Simulation summary

crystal & symmetry & system & expt. & method & remark & top optical phonon [cm-1] \\
\hline
CaGeTe$_{2}$ & R$\bar{3}$m & at 4 GPa & - & r2SCAN & without LO-TO splitting & 216 \\
IrPdCuAl & F$\bar{4}$3m & -0.5% uniaxial strain along [110] & - & MACE-MPA-0 (machine-learned potential) & without LO-TO splitting & 261 \\
YScO2 & R-3m & at 12 GPa & - & HISS & without LO-TO splitting & 720 \\
2H delafossite silver aluminate & - & +1.5% biaxial strain in the (11-20) plane & unstrained AgAlO2 (3-layer polytype, R-3m): highest zone-centre phonon 711 cm⁻¹ (powder, Raman) & r2SCAN+D3(BJ) & without LO-TO splitting & 796 \\
Na4H4TeSSe2 & Cm, no. 8 & - & - & PBEsol & without LO-TO splitting & 2420 \\
MgCdSTe & P3m1 & -0.5% uniaxial strain along [0001] & - & PET-OMat-S+D3(BJ) (machine-learned potential) & without LO-TO splitting & 352 \\
RhIn2 & P4/mmm & on the lattice of CoIn2 & - & HSE06 & without LO-TO splitting & 264 \\
Ga$_{4}$AlAsP$_{4}$ & R3m & - & - & PET-OMAD-S (machine-learned potential) & without LO-TO splitting & 439 \\
NOClF$_{4}$ & I4cm & at 3 GPa & - & rVV10 & without LO-TO splitting & 2153 \\
lead diselenide (PbSe$_{2}$) & I4/mcm & +0.75% biaxial strain in the (001) plane & - & r2SCAN & without LO-TO splitting & 266 \\
Al7P2As3Sb2 & R3m & -3% biaxial strain in the (10-10) plane & - & PET-MAD-S 1.6 (machine-learned potential) & without LO-TO splitting & 462 \\
Sr2PbO4-type cadmium stannate & - & +1.2% shear strain between [001] and [010] & - & r2SCAN & without LO-TO splitting & 611 \\
LaTiTaO$_{6}$ & P$\bar{3}$1c & +0.5% biaxial strain in the (0001) plane & - & r2SCAN & without LO-TO splitting & 752 \\
BaCd$_{2}$F$_{6}$ & Immm & - & - & PET-MAD-S 1.6 (machine-learned potential) & without LO-TO splitting & 384 \\
ZrPd$_{2}$P$_{2}$ & P$\bar{3}$m1 & - & - & HSE06 & without LO-TO splitting & 329 \\
VSTe & P$\bar{6}$m2 & - & - & rVV10 & without LO-TO splitting & 352 \\